DFT results

Crystal, Symmetry, Case, Method, Volume [Å³ per atom], observed
ordered MgS₀.₅Se₀.₅, "P4̄m2, No. 115", -, r²SCAN, 24.3, -
Rh5Ru, P4/mmm, -, PET-OMAD-S (machine-learned potential), 13.5, -
MgSc₂Hf, "P4/mmm, No. 123", -, r²SCAN, 23.4, -
Hf₃ZrC₂S₂, "P3m1, No. 156", -, MACE-MPA-0 (machine-learned potential), 15.1, -
hexagonal Gd₂O₃, -, -, HISS, 14.1, Gd2O3 (Ia-3): volume = 15.70 Å³/atom (diffraction)
Lu₄S₄TeSe, "C2/m, No. 12", -, GGA-PBEsol, 26.0, -
Ba₂MgS₂Cl₂, "I4/mmm, No. 139", -, r²SCAN, 27.9, -
RbNaH2I4, I222, -, HSE, 37.6, -
Pb₄SSeTe₂, "R3m, No. 160", -, DFT-LDA, 31.8, -
FeAuBi₃, "P2₁/m, No. 11", -, HSE, 25.7, -
LiCaCoH₆, "F4̄3m, No. 216", "(110) biaxial strain, ε = +2%", r²SCAN, 8.8, -
MgCdZnO₃, "R3m, No. 160", -, GGA-PBEsol, 13.2, -